- NiGa in P6/mmm: PBEsol volume 13.8 Å³/atom; vs experiment: NiGa (Pm-3m): volume = 12.09 Å³/atom (diffraction)
- SnSr3S4 in R3m: r2SCAN volume 27.5 Å³/atom
- Zn12CuK in Fm-3c: r2SCAN volume 15.8 Å³/atom
- Pd4Sr5S in Immm: r2SCAN volume 27.6 Å³/atom